- hexagonal As1 Au1 Na1 (P6₃/mmc): PET-MAD-S 1.6 (machine-learned potential) average volume per atom 24 A^3/atom
- orthorhombic F5 Fe4 O3 (Cmcm): DFT-PBEsol (remark: not the ground state) average volume per atom 11 A^3/atom
- monoclinic Cs4 Pb1 Se6 Sn1 (Cm), +2% biaxial strain in the (001) plane: DFT (LDA) average volume per atom 38 A^3/atom
- trigonal S4 Sn1 Ti1 (P3m1): DFT (LDA) average volume per atom 20 A^3/atom
- rhombohedral ordered In₀.₅Ga₀.₅N (R3m), +0.75% biaxial strain in the (0001) plane: PET-OMat-S (machine-learned potential) average volume per atom 14 A^3/atom
- trigonal Ge1 Hf1 O6 Zr1 (P3m1): DFT-PBE average volume per atom 11 A^3/atom
- orthorhombic O7 Ta1 Y3 (Cmcm): PET-OMat-S (machine-learned potential) average volume per atom 13 A^3/atom [experiment: O7 Ta1 Y3 (C2221): volume = 13.17 Å³/atom (diffraction)]
- hexagonal ordered Si₀.₅Ge₀.₅ (P6₃/mmc), at 2 GPa: DFT-PBEsol average volume per atom 17 A^3/atom
- tetragonal Hf1 O9 Sr3 Ti2 (P4/mmm): PBE+U average volume per atom 13 A^3/atom
- trigonal Au1 Cu1 Sn2 (P-3m1), -2.4% uniaxial strain along [0001]: DFT-PBEsol average volume per atom 20 A^3/atom
- orthorhombic ordered Mg₀.₅Zn₀.₅O (Pmn2₁), +3% uniaxial strain along [001]: rigid-ion Morse (force field) average volume per atom 12 A^3/atom
- monoclinic Co3 Ge2 Pt1 Si2 (Pm): DFT-r2SCAN average volume per atom 13 A^3/atom
- NbWIr6 (P-6m2), -2% uniaxial strain along [0001]: CHGNet 0.3.0 (machine-learned potential) average volume per atom 15 A^3/atom
- CaMn9Si2 (I41/amd): DFT-PBE average volume per atom 13 A^3/atom
- MoVS4 (P-6m2): rev-vdW-DF2 average volume per atom 17 A^3/atom
- TiNbGe2 (Cmmm), -1% biaxial strain in the (001) plane: DFT-PBE average volume per atom 16 A^3/atom